How well do first-principles methods describe C3H12GaP (P21/m)?

Volume. Calculations give 9.76 Å³/atom with r2SCAN+rVV10. Experiment gives 10.32 Å³/atom (150 K, diffraction).